Computed values

Calculations on ReWMoO9 [P3m1] with PBEsol yield a density of states within about 0.4 eV of the Fermi level of 0.138 states/eV per atom. With PBE+D3(BJ), we obtain for Li substituting for Mg in CaMgF4 [Cmmm] (1 in 4) (remark: doubtful: it includes the strain energy of another functional's geometry) a substitution energy of 5.33 eV. With PBE, we obtain for NbMoSe4 [Cm] (remark: doubtful: it includes the strain energy of another functional's geometry) a formation energy of -0.73 eV per atom. Calculations on K2NiF4-type Ba2O4Pb(0 0 1) surface (19.9 Å film) with PBEsol yield an electron affinity of 2.62 eV. With PBE+D3(BJ), we obtain for HfSSe [Cm] a bulk modulus of 37 GPa. With PBEsol, we obtain for Ga2PSb(1 0 0) surface [Pmn2_1] (8.3 Å film) (remark: doubtful: it includes the strain energy of another functional's geometry) a surface energy of 0.50 J/m². Calculations on the neutral Se vacancy in a sheet of Se2Ta (36-atom cell) with r²SCAN yield a density of states within about 0.4 eV of the Fermi level of 0.302 states/eV per atom. Calculations on a neutral O vacancy (site 3 of 8) in NbWTi2O8 [Pm] (24-atom cell) with r²SCAN yield a mean outward shift of the defect site's first shell of neighbours of -0.119 Å and a largest shift of a host atom of 0.287 Å. With SCAN, we obtain for GeN8Si4Zr [F-43m] a formation energy of -0.97 eV per atom. With PBEsol, we obtain for Al3As2Sb [Imm2] a lattice constant a of 4.134 Å, a lattice constant b of 12.39 Å and a lattice constant c of 5.835 Å. Calculations on CuInSSe(11-20) surface [P3m1] (4.0 Å film) with PBEsol yield a surface energy of 0.31 J/m². With HSE03, we obtain for the neutral O vacancy (next to 3 Al and 1 Cu) in AlCu2GaO4 [C2/m] (under +2.4% of biaxial strain in the (10-10) plane, 32-atom cell) a calculated widest gap near the Fermi level of 1.893 eV and a calculated gap between filled and empty levels of 1.893 eV. Measurements on undoped CuAl0.5Ga0.5O2 (alloy, R-3m) find a band gap of 2.84 eV (optical absorption). With PBE, we obtain for SnPbSi2Ge4 [Pm] a density of 5.261 g/cm³, a mean distance to the nearest neighbour of 2.501 Å, a lattice constant a of 7.286 Å, a lattice constant b of 4.202 Å, a lattice constant c of 7.350 Å and a β of the conventional cell of 109.4 °. Calculations on Al-site Pb in AlP [I-4m2] (under -0.8% of biaxial strain in the (001) plane, 6.25% Pb) with PBE yield a calculated widest gap near the Fermi level of 1.010 eV and a calculated gap between filled and empty levels of 0.000 eV. Experiment gives undoped AlP (zincblende, F-43m) a band gap of 2.45 eV (298 K, indirect). With PBEsol, we obtain for NiPt(10-10) surface [R-3m] (4.6 Å film) a density of states within about 0.2 eV of the Fermi level of 1.817 states/eV per atom, a spin polarisation near the Fermi level of -55.05 % and a largest spin moment on one atom of 0.886 μB. Calculations on W-site Hf in MoO4W [P-6m2] (1 in 4) with r2SCAN+rVV10 (remark: doubtful) yield a net spin moment of the cell of 0.116 μB and a largest spin moment on one atom of 0.018 μB. With PBE, we obtain for Pb3S4SeSn2(11-20) surface [R3m] (6.4 Å film) an electron affinity of 3.84 eV. With optB86b-vdW, we obtain for CSiZr2 [Pmc2_1] a density of states within about 0.2 eV of the Fermi level of 0.243 states/eV per atom. With PBE, we obtain for N-site O (site 1 of 4) in Al5As2GaN4 [P3m1] (1 in 16) (remark: doubtful) a substitution energy of -0.91 eV. Calculations on Pb3HgSeTe3 [Amm2] with PBEsol yield a formation energy of -0.30 eV per atom. With PBEsol, we obtain for Cd2HgSeTe2 [P3m1] a lattice constant a of 4.508 Å and a lattice constant c of 11.02 Å. Calculations on the neutral O vacancy in α-AlNaO2 (under +1.2% of biaxial strain in the (0001) plane (on the ordered crystal's own axes), 28-atom cell, from the pure elements) with PBE yield a formation energy of 6.53 eV. With SCAN, we obtain for the (110) surface of chalcopyrite LiInTe2 [I-42d] (11.5 Å film) an electron affinity of 3.94 eV. With PBE, we obtain for AsPTa2(0 1 0) surface [Imm2] (8.5 Å film) (remark: doubtful: it includes the strain energy of another functional's geometry) a surface energy of 2.65 J/m².